Calculated properties

r²SCAN gives monoclinic C<sub>4</sub>Sc<sub>5</sub>Ta (space group C2/m) a tantalum electric field gradient (V<sub>zz</sub>) of -7.98 ×10²¹ V/m², an EFG asymmetry parameter η at the Ta site of 0.72, a Ta quadrupolar coupling magnitude of 611 MHz and a highest Ta NQR frequency of 124 MHz. r²SCAN gives La6CoIr2Pt (space group R3) a 5d orbital population per La atom (occupied states) of 2.1, a La 5d-band center vs. E<sub>F</sub> (occupied states) of -2.21 eV, a 4f orbital population per La atom (occupied states) of 0.2, a La 4f-band center vs. E<sub>F</sub> (occupied states) of -2.04 eV, a 3d orbital population per Co atom (occupied states) of 8.0 and a Co 3d-band center vs. E<sub>F</sub> (occupied states) of -1.43 eV. r²SCAN predicts that cubic Ba<sub>4</sub>CaCu<sub>3</sub>O<sub>9</sub> (space group Pm-3n) has a shear modulus of 51.5 GPa, a Young modulus of 133 GPa, a negative ratio of transverse to axial strain of 0.29, a density of 5.87 g/cc, a bulk modulus under hydrostatic loading of 105 GPa and a universal anisotropy index A^U of 0.33. r²SCAN predicts that tetragonal As<sub>2</sub>Pd<sub>2</sub>Y (space group P4/nmm) has a density of 8.04 g/cc. r²SCAN gives orthorhombic B<sub>4</sub>CrTh (space group Pbam) a theoretical E<sub>g</sub> (with SOC) of 0.00 eV. r²SCAN gives monoclinic O<sub>3</sub>PbSe (space group P2<sub>1</sub>/c) a 2p orbital population per O atom (occupied states) of 4.9 and a barycentre of the filled part of the O 2p band referenced to the valence band edge E<sub>v</sub> of -2.71 eV. r²SCAN predicts that TlTaS3 (space group Pnma) has a B/G of 1.97, a v<sub>l</sub> of 2.91 km s⁻¹, a transverse sound velocity of 1.60 km s⁻¹, a Debye velocity of 1.79 km s⁻¹, a θ<sub>Debye</sub> of 185 K and a minimum lattice thermal conductivity κ<sub>min</sub> of 0.41 W m-1 K-1. r²SCAN gives orthorhombic NiRh<sub>4</sub> (space group Immm) a spontaneous magnetization of 0.34 T and a spin polarisation at the Fermi level of 0.0 %. r²SCAN predicts that cubic Ba<sub>2</sub>O<sub>6</sub>PbU (space group Fm-3m) has a 6d orbital population per U atom (occupied states) of 1.8, a barycentre of the filled part of the U 6d band referenced to the valence band edge E<sub>v</sub> of -4.33 eV, a 5f orbital population per U atom (occupied states) of 2.5, a barycentre of the filled part of the U 5f band referenced to the valence band edge E<sub>v</sub> of -2.87 eV, a 2p orbital population per O atom (occupied states) of 4.8 and a barycentre of the filled part of the O 2p band referenced to the valence band edge E<sub>v</sub> of -3.15 eV. HSE06 gives triclinic C<sub>14</sub>H<sub>28</sub>CdN<sub>2</sub>O<sub>12</sub>S<sub>2</sub> (space group P-1) a theoretical band gap of 5.19 eV. r2SCAN+rVV10 gives monoclinic Sb<sub>6</sub>Sc<sub>5</sub>Zr (space group C2/m) a Drude plasma frequency of 3.24 eV, a root-mean-square Fermi velocity of 6.40 ×10⁵ m/s, a figure of merit ρ<sub>0λ</sub> of 30.4 ×10⁻¹⁶ Ω m², a minimum unscreened plasma frequency of 3.18 eV, a plasma frequency along the direction where it is highest of 3.30 eV and a ρλ product along the best axis of 29.1 ×10⁻¹⁶ Ω m². r²SCAN gives tetragonal CrHf<sub>2</sub>Pd<sub>9</sub> (space group P4/mmm) an average Bader volume of Hf of 12.3 Å3, an average Bader volume of Cr of 11.3 Å3 and an average Bader volume of Pd of 16.7 Å3. r²SCAN predicts that orthorhombic Au<sub>2</sub>InSb (space group Amm2) has a reflectivity at 450 nm of 73 %, a reflectivity at 550 nm of 76 %, a reflectivity at 633 nm of 80 % and a reflectivity at 650 nm of 80 %. r²SCAN gives tetragonal CuNb<sub>2</sub> (space group P4/nmm) a smallest copper–copper separation d<sub>min</sub> of 2.62 Å, a first-neighbor distance r(Nb–Cu) of 2.66 Å and a smallest niobium–niobium separation d<sub>min</sub> of 2.82 Å. r2SCAN + SOC predicts that tetragonal I<sub>4</sub>PtTl<sub>2</sub> (space group P4/mmm) has a r2SCAN gap with SOC of 0.76 eV. r²SCAN gives BaTa2O6 (space group P-31m) a m<sub>h</sub>* (ab plane) of 1.2 m_0 and a hole effective mass along the c axis of 1.4 m_0. HSE06 gives RbNa2TiF6 (space group Pnnm) a theoretical band gap of 3.24 eV. r²SCAN gives Mg14ZnGa (space group Amm2) a volume per atom of 21.4 Å3/atom. r²SCAN predicts that trigonal IMnO<sub>6</sub>Tl (space group P312) has a theoretical min. direct gap of 1.80 eV and a theoretical E<sub>g</sub> (with SOC) of 1.80 eV. r²SCAN gives monoclinic Ca<sub>2</sub>MnN<sub>3</sub> (space group C2/c) a formation energy of -0.98 eV atom⁻¹. r²SCAN predicts that orthorhombic Al<sub>2</sub>Ti<sub>3</sub>V (space group Cmmm) has an electronic DOS at the Fermi energy of 0.69 per eV per atom. r²SCAN gives tetragonal ClGaO<sub>3</sub>Sr<sub>2</sub> (space group P4/nmm) an electron density-of-states effective mass of 0.49 m_0, a N<sub>c</sub> at 300 K of 8.6e+18 cm⁻³, an energy separation to the next conduction band of 0.13 eV, an effective mass of holes of 1.6 m_0, a hole DOS mass m<sub>dh</sub> of 3.3 m_0 and a N<sub>v</sub> at 300 K of 1.5e+20 cm⁻³. r²SCAN predicts that tetragonal Fe<sub>2</sub>MnRh<sub>9</sub> (space group P4/mmm) has a volume per atom of 13.6 Å3/atom. r²SCAN gives cubic AlCuNiZn (space group F-43m) an imaginary part of the dielectric constant due to interband transitions at 0.5 eV of 13, an imaginary part of the dielectric constant due to interband transitions at 0.75 eV of 5.0, an imaginary part of the dielectric constant due to interband transitions at 1 eV of 2.9, an imaginary part of the dielectric constant due to interband transitions at 1.25 eV of 1.9, an imaginary part of the dielectric constant due to interband transitions at 1.5 eV of 2.2 and an imaginary part of the dielectric constant due to interband transitions at 2 eV of 5.2. r2SCAN+U predicts that monoclinic FO<sub>11</sub>V<sub>6</sub> (space group Pm) has a hole effective mass at 3° from the normal to the ab plane of 0.65 m_0, a hole effective mass m<sub>h</sub>* at 3° from [100] of 2.5 m_0 and a b-axis hole effective mass of 2.5 m_0. r2SCAN+rVV10 predicts that monoclinic CH<sub>6</sub>N<sub>2</sub>OS (space group P2<sub>1</sub>/c) has a 2p orbital population per N atom (occupied states) of 4.1, a barycentre of the filled part of the N 2p band referenced to the valence band edge E<sub>v</sub> of -5.57 eV, a 3p orbital population per S atom (occupied states) of 4.5 and a barycentre of the filled part of the S 3p band referenced to the valence band edge E<sub>v</sub> of -1.05 eV. HSE06 gives fergusonite NbO<sub>4</sub>Y (space group C2/c) a theoretical band gap of 5.24 eV. Measurements on it find a band gap of 4.1 eV (powder, absorption edge and luminescence excitation). r2SCAN + SOC gives ScFe3C (space group Pm-3m) an orbital moment μ<sub>L</sub> of Fe with magnetisation parallel to [111] of 0.044 μB and an orbital moment μ<sub>L</sub> of Fe with magnetisation parallel to [1 −1 0] of 0.043 μB. r2SCAN+rVV10 predicts that monoclinic CeScTe<sub>4</sub>Tl<sub>2</sub> (space group P2/m) has a convex hull distance ΔE<sub>hull</sub> of 21 meV per atom, a cohesive energy of 4.05 eV atom⁻¹, a density of 6.76 g/cc and a heat of formation with spin-orbit effects included of -1.102 eV atom⁻¹. r2SCAN+U predicts that tetragonal Ba<sub>2</sub>Fe<sub>2</sub>O<sub>6</sub>Sr (space group I4/mmm) has a theoretical min. direct gap of 2.41 eV. r²SCAN predicts that tetragonal Ni<sub>4</sub>PtRh (space group P4/mmm) has a logarithmic volume derivative of the magnetic moment of 0.89 and a bulk modulus under hydrostatic loading of 224 GPa. r²SCAN gives tetragonal RuSb<sub>2</sub>Zr<sub>5</sub> (space group I4/mcm) a Zr 4d PDOS at E<sub>F</sub> (states/eV/Zr atom) of 1.16, a Ru 4d PDOS at E<sub>F</sub> (states/eV/Ru atom) of 0.88, a Sb 5s PDOS at E<sub>F</sub> (states/eV/Sb atom) of 0.014 and a Sb 5p PDOS at E<sub>F</sub> (states/eV/Sb atom) of 0.10.